DFT results

LiFeF3 (space group P1)
functional: r2SCAN
calculated band gap: 0.38 eV

potassium niobium sulfide (KNbS2) (space group P63/mmc, #194)
functional: r2SCAN+rVV10
calculated band gap: 0.99 eV

BAs (space group R3m, #160)
functional: r2SCAN
calculated band gap: 1.38 eV
measured: BAs (cubic (zinc blende), F-43m): band gap 1.82 eV (single crystal, 300 K, UV-visible absorption)

α-NaAlO2 (space group R-3m)
functional: HSE06
calculated band gap: 6.86 eV

KAuS2 (space group P2/c)
functional: HSEsol
calculated band gap: 2.40 eV

TiAs2O7 (space group C2/c, #15)
functional: HSE06
calculated band gap: 4.58 eV

Ba2BiSbO6 (space group C2/m, #12)
functional: r2SCAN
calculated band gap: 2.28 eV

iron vanadium oxide (Fe5V3O12) (space group C2, #5)
functional: r2SCAN+U
calculated band gap: 0.90 eV

calcium tin fluoride (CaSnF6) (space group Cmcm, #63)
functional: HSE06
calculated band gap: 8.04 eV

GeSiO4 (space group I41md)
functional: r2SCAN
calculated band gap: 4.02 eV

potassium lithium aluminum sulfide (K4LiAlS4) (space group I222, #23)
functional: PBE
calculated band gap: 2.98 eV

scandium niobium cobalt antimonide (ScNbCo2Sb2) (space group P-4m2, #115)
functional: PBE
calculated band gap: 0.80 eV

Tl3PdBr5 (space group Immm)
functional: r2SCAN+rVV10
calculated band gap: 0.78 eV

Na2TeCl6 (space group R-3, #148)
functional: HSE06
calculated band gap: 3.86 eV

potassium magnesium hydride (K2MgH4) (space group I4/mmm, #139)
functional: DD-RSH-CAM
calculated band gap: 6.12 eV

rubidium indium gallium hydride (Rb2InGaH4) (space group Pmma, #51)
functional: HSE06
calculated band gap: 1.01 eV

SrTaO2N (space group Imma, #74)
functional: r2SCAN
calculated band gap: 0.91 eV
measured: SrTaO2N (I4/mcm): optical gap 2.1 eV (powder, diffuse reflectance onset)

Hg3(BO3)2 (space group P-1, #2)
functional: HSE06
calculated band gap: 3.73 eV

cubic perovskite TiSnO3
functional: GW (G0W0 from r2SCAN)
calculated band gap: 2.29 eV
measured: TiSnO3 (R-3): band gap 1.82 eV (powder, diffuse reflectance)

AlOBr (space group Pmmn)
functional: HSE06
calculated band gap: 5.36 eV

cesium tin fluoride (CsSnF5) (space group P4/mmm, #123)
functional: G0W0 with spin-orbit coupling
calculated band gap: 9.69 eV

Ba5In2Sn intermetallic (space group I4/mcm, #140)
functional: r2SCAN+rVV10
calculated band gap: 0.00 eV

cesium lutetium sulfide (CsLuS2) (space group P63/mmc, #194)
functional: HSE06
calculated band gap: 3.06 eV

Mn3Fe2O6 (space group C2/m)
functional: r2SCAN+U+rVV10
calculated band gap: 1.36 eV